## hexagonal Ru3ThSi2 (P6/mmm, no. 191)
DFT-r2SCAN results
cell parameter a: 5.643 Å
c lattice constant: 3.560 Å
calculated density: 10.00 g/cm3
average distance from each atom to its closest neighbor: 2.554 Å
shortest Th nearest-neighbour distance: 3.258 Å
longest Th bond length in the first coordination shell: 3.560 Å

## orthorhombic SnGeO4 (Cmmm, no. 65)
DFT-PBEsol results
cell parameter a: 6.450 Å
lattice constant b: 6.562 Å
c lattice constant: 3.060 Å
calculated density: 6.547 g/cm3
average distance from each atom to its closest neighbor: 1.929 Å
shortest Sn nearest-neighbour distance: 2.036 Å

## tetragonal Co2CuTa (P4/mmm, no. 123)
DFT-PBEsol results
cell parameter a: 3.784 Å
c lattice constant: 3.332 Å
calculated density: 12.61 g/cm3
average distance from each atom to its closest neighbor: 2.521 Å

## monoclinic NiPt3Si4 (Pm, no. 6)
DFT-PBEsol results
cell parameter a: 5.437 Å
lattice constant b: 3.547 Å
c lattice constant: 5.867 Å
calculated density: 11.10 g/cm3
average distance from each atom to its closest neighbor: 2.371 Å
lattice angle β of the conventional cell: 90.20 deg

## Hf2TaSiO8 (P-4m2), at 1.5 GPa
DFT-PBE results
cell parameter a: 3.504 Å
c lattice constant: 10.46 Å
calculated density: 8.968 g/cm3
average distance from each atom to its closest neighbor: 1.979 Å

## Fe4CoPtNi2 (P4/mmm)
DFT-PBE results
cell parameter a: 4.287 Å
c lattice constant: 5.337 Å
calculated density: 10.07 g/cm3
average distance from each atom to its closest neighbor: 2.503 Å

## tetragonal Al5Ag3 (P4/mmm, no. 123)
DFT-r2SCAN results
cell parameter a: 4.048 Å
c lattice constant: 8.077 Å
calculated density: 5.752 g/cm3
average distance from each atom to its closest neighbor: 2.858 Å
shortest Al nearest-neighbour distance: 2.857 Å
longest Al bond length in the first coordination shell: 2.862 Å

## Pt3SeS5, two-dimensional structure
DFT-PBEsol results
cell parameter a: 6.165 Å
average distance from each atom to its closest neighbor: 2.390 Å
geometric thickness (center to center of the outermost atoms): 2.574 Å
shortest Se nearest-neighbour distance: 2.484 Å
longest Se bond length in the first coordination shell: 2.484 Å

## monoclinic MoTiCN (Cm, no. 8), -3.6% biaxial strain parallel to (001)
DFT-PBEsol results
cell parameter a: 4.912 Å
lattice constant b: 8.533 Å
c lattice constant: 5.758 Å
calculated density: 7.012 g/cm3
average distance from each atom to its closest neighbor: 1.989 Å
shortest C nearest-neighbour distance: 1.956 Å

## CrMoN2 (P-3m1), +1% biaxial strain in the (0001) plane
DFT-PBEsol results
cell parameter a: 2.794 Å
c lattice constant: 5.325 Å
calculated density: 8.119 g/cm3
average distance from each atom to its closest neighbor: 2.061 Å
shortest Mo nearest-neighbour distance: 2.155 Å
longest Mo bond length in the first coordination shell: 2.155 Å

## monoclinic Ti6CN5 (C2/m, no. 12)
DFT-PBE results
cell parameter a: 9.532 Å
lattice constant b: 4.256 Å
c lattice constant: 6.031 Å
calculated density: 5.283 g/cm3
average distance from each atom to its closest neighbor: 2.118 Å
lattice angle β of the conventional cell: 108.4 deg

## monoclinic NiMn2TeO6 (P2_1/c, no. 14)
PBE+U results
cell parameter a: 5.283 Å
lattice constant b: 5.449 Å
c lattice constant: 9.338 Å
lattice angle β of the conventional cell: 123.8 deg

## hexagonal Pd6AlBBi (P-6, no. 174), -2.4% [0001] uniaxial strain
DFT-r2SCAN results
cell parameter a: 7.132 Å
c lattice constant: 3.057 Å
calculated density: 10.92 g/cm3
average distance from each atom to its closest neighbor: 2.408 Å
shortest Pd nearest-neighbour distance: 2.222 Å
longest Pd bond length in the first coordination shell: 2.489 Å

## trigonal CdPbS2 (P3m1, no. 156)
DFT (LDA) results
cell parameter a: 4.114 Å
c lattice constant: 7.696 Å
calculated density: 5.650 g/cm3
average distance from each atom to its closest neighbor: 2.567 Å

## trigonal GaInN2 (P3m1, no. 156), at a pressure of 2 GPa
DFT-PBE results
cell parameter a: 3.376 Å
c lattice constant: 5.531 Å
calculated density: 6.465 g/cm3
average distance from each atom to its closest neighbor: 2.007 Å
shortest In nearest-neighbour distance: 2.113 Å
longest In bond length in the first coordination shell: 2.182 Å

## HfWN2 (P3m1)
DFT-PBEsol results
cell parameter a: 3.136 Å
c lattice constant: 6.067 Å
calculated density: 12.54 g/cm3
average distance from each atom to its closest neighbor: 1.996 Å

## A-type Y2O3 (P-3m1), +1% biaxial strain in the (11-20) plane
DFT-PBEsol results
cell parameter a: 3.656 Å
c lattice constant: 5.841 Å
calculated density: 5.601 g/cm3
average distance from each atom to its closest neighbor: 2.258 Å
shortest Y nearest-neighbour distance: 2.188 Å
longest Y bond length in the first coordination shell: 2.585 Å
lab value: unstrained Y2O3 (Ia-3): density 5.01 g/cm³ (298 K)

## tetragonal Ca2CuO2Cl2 (calcium copper oxychloride) (I4/mmm, no. 139)
DFT-PBEsol results
cell parameter a: 3.830 Å
c lattice constant: 14.91 Å
calculated density: 3.745 g/cm3
average distance from each atom to its closest neighbor: 2.307 Å
lab value: a = 3.866, c = 14.975 Å (diffraction)

## Zr6Co7Al16 (Fm-3m)
DFT-PBE results
cell parameter a: 12.04 Å

## YNi2Si2 (I4/mmm), at 2 GPa
DFT-PBEsol results
cell parameter a: 3.907 Å
c lattice constant: 9.413 Å
calculated density: 6.066 g/cm3
average distance from each atom to its closest neighbor: 2.419 Å
shortest Si nearest-neighbour distance: 2.271 Å
longest Si bond length in the first coordination shell: 2.392 Å
lab value: YNi2Si2 (I4/mmm) at ambient pressure: a = 3.963, c = 9.544 Å (powder X-ray diffraction)

## cubic YB6 (yttrium hexaboride) (Pm-3m, no. 221), +0.75% biaxial strain parallel to (111)
DFT-r2SCAN results
cell parameter a: 4.098 Å
calculated density: 3.712 g/cm3
average distance from each atom to its closest neighbor: 1.822 Å
shortest Y nearest-neighbour distance: 2.973 Å
longest Y bond length in the first coordination shell: 3.026 Å
lattice strain Δd/d_0 of the (111) planes: -0.950 %
lab value: unstrained YB6 (Pm-3m): a = 4.1 Å (single crystal, X-ray diffraction); unstrained YB6 (cubic, Pm-3m): density 3.72 g/cm³

## Na2AgAsI6 (Fm-3m), at 2 GPa
DFT-PBE results
cell parameter a: 11.34 Å
calculated density: 4.506 g/cm3
average distance from each atom to its closest neighbor: 3.055 Å
mean distance between the sodium site and the 12 closest atoms: 4.011 Å

## Y3FeIr5 (R-3)
DFT-PBE results
cell parameter a: 7.776 Å
c lattice constant: 18.86 Å

## monoclinic Al2In2BAs5 (Cm, no. 8), -1% biaxial strain parallel to (001)
DFT-PBEsol results
cell parameter a: 20.64 Å
lattice constant b: 3.926 Å
c lattice constant: 5.743 Å
calculated density: 4.959 g/cm3
average distance from each atom to its closest neighbor: 2.338 Å
shortest As nearest-neighbour distance: 2.075 Å

## Pd3NiGe4 (Pm)
DFT-PBEsol results
cell parameter a: 5.621 Å
lattice constant b: 3.544 Å
c lattice constant: 6.096 Å
calculated density: 9.139 g/cm3
average distance from each atom to its closest neighbor: 2.437 Å
lattice angle β of the conventional cell: 90.10 deg

## Co4NiSi10 (I4/m), -0.75% biaxial strain in the (001) plane
DFT-PBEsol results
cell parameter a: 8.344 Å
c lattice constant: 5.377 Å
calculated density: 5.103 g/cm3
average distance from each atom to its closest neighbor: 2.294 Å
shortest Ni nearest-neighbour distance: 2.320 Å
longest Ni bond length in the first coordination shell: 2.320 Å

## orthorhombic AlGa2AsSb2 (Imm2, no. 44)
DFT-r2SCAN results
cell parameter a: 4.238 Å
lattice constant b: 4.247 Å
c lattice constant: 17.91 Å
calculated density: 4.994 g/cm3
average distance from each atom to its closest neighbor: 2.572 Å
shortest Ga nearest-neighbour distance: 2.525 Å

## tetragonal PbLiKN2 (P-4m2, no. 115)
DFT-PBE results
cell parameter a: 3.875 Å
c lattice constant: 6.410 Å
calculated density: 4.851 g/cm3
average distance from each atom to its closest neighbor: 2.359 Å

## CaTi2S4 (P2/m)
DFT-PBEsol results
cell parameter a: 5.874 Å
lattice constant b: 3.496 Å
c lattice constant: 6.843 Å
calculated density: 3.263 g/cm3
average distance from each atom to its closest neighbor: 2.472 Å
lattice angle β of the conventional cell: 107.0 deg

## orthorhombic V2FeO5 (Cmcm, no. 63)
PBE+U results
cell parameter a: 3.838 Å
lattice constant b: 9.711 Å
c lattice constant: 10.17 Å

## orthorhombic Al3GaInAs5 (Imm2, no. 44)
DFT-PBEsol results
cell parameter a: 4.071 Å
lattice constant b: 4.075 Å
c lattice constant: 28.77 Å
calculated density: 4.454 g/cm3
average distance from each atom to its closest neighbor: 2.478 Å

## α-GeSe (Pnma)
rVV10 results
cell parameter a: 11.31 Å
lattice constant b: 3.954 Å
c lattice constant: 4.478 Å
calculated density: 5.027 g/cm3
average distance from each atom to its closest neighbor: 2.615 Å
lab value: a = 10.84 Å (orthorhombic layered alpha phase, powder, Pnma setting, X-ray diffraction reference card, on the paper's own axes), density 5.6 g/cm³